Ag2ScAlO4 (space group P-3m1), 1/1 superlattice by PET-OMat-S+D3(BJ) (machine-learned potential) => shear modulus (Hill average) 41.75 GPa, Young's modulus (Hill average) 113.8 GPa, highest zone-centre vibration of the computed cell 701.3 cm⁻¹, Poisson's ratio (Hill average) 0.363
RbCsZn2P2 (space group P-3m1) by r2SCAN+rVV10 => hole mass (harmonic mean over directions) 0.221 m_e
MnZnS2 (space group P-4m2), at the lattice parameters of MnZnSe2 by r2SCAN+rVV10 => highest zone-centre vibration of the computed cell 297.4 cm⁻¹, largest spin moment on one atom 4.224 μB
CoPtW2P4 (space group P-3m1) by r2SCAN+rVV10 => volume 14.0 Å³ per atom
SrHgAsH (space group P3m1) by revTPSS => electron effective mass 0.13 electron masses
Mg2Ir2Al (space group Immm) by r2SCAN+SOC => volume 16.9 Å³ per atom
CdZnPb2As4 (space group I-4) by r2SCAN+SOC => density of states within about 0.2 eV of the Fermi level 0.038 states/eV per atom
GaAlN2 (space group R3m) by DFT (PBEsol) (remark: without LO-TO splitting) => highest zone-center phonon 777 cm⁻¹
TiRuSi (space group I4mm) by optB88-vdW => volume 14.2 Å³ per atom; vs measured: TiRuSi (Ima2): volume 14.16 Å³/atom (diffraction)
Pb3Sn3Se2Te4 (space group C2/m) by r2SCAN0 => theoretical band gap 1.12 eV
Zr2PtIrSi2 (space group Pmn2_1) by revTPSS => density of states within about 0.4 eV of the Fermi level 0.490 states/eV per atom
MoB3 (space group R-3m) by DFT (PBEsol) => lowest optical phonon at the zone centre (negative if imaginary) 254.8 cm⁻¹